Q: What does PBE+D3(BJ) give for SnSSe (Cm) (+2.4% biaxial strain in the (100) plane)?
A: The lattice constant a is 13.35 Å, the lattice constant b is 3.849 Å, the lattice constant c is 8.965 Å, the density is 5.144 g/cm³, the mean distance to the nearest neighbour is 2.626 Å and the shortest distance from Sn to its first shell of neighbours is 2.567 Å.

Task: estimate the Tersoff (force field) result for alpha-cristobalite SiO2 (P41212) (at 8 GPa) (remark: doubtful: it relaxed to a cell whose proportions differ from the given one's by over 8%).
Answer: volume 12.6 Å³ per atom
Experiment gives SiO2 (P41212) at ambient pressure a volume of 14.40 Å³/atom (338 K, diffraction).

Q: What does GGA-PBE give for Nb2AsP (Imm2, #44) (uniaxially strained by +1% along [100], zero transverse strain) (remark: without LO-TO splitting)?
A: The highest zone-center phonon is 361 cm⁻¹.

Q: What does PW91 give for WMoO6 (P21, #4) (uniaxially strained by -2.25% along [010], zero transverse strain)?
A: The electron effective mass is 0.54 electron masses.

Q: What does r2SCAN+rVV10 give for Al2TeSe (R3m, #160)?
A: The hole mass (harmonic mean over directions) is 0.362 m_e.

Q: What does GGA-PBE give for cubic strontium hafnate?
A: The calculated smallest direct gap is 4.079 eV.
In experiments on SrHfO3 (Pnma), the band gap is 6.1 eV (film, spectroscopic ellipsometry).

Q: What does rev-vdW-DF2 give for Sn2Pb2SSe3 (Pm, #6) (under 2 GPa pressure)?
A: The volume is 26.1 Å³ per atom.

Q: What does PBE+D3(BJ) give for CaMgCd2Cl8 (P2/m, #10) (+3.38% shear, axes [010] and [100])?
A: The mean distance to the nearest neighbour is 2.598 Å, the shortest distance from Cd to its first shell of neighbours is 2.623 Å and the longest distance from Cd to its first shell of neighbours is 2.688 Å.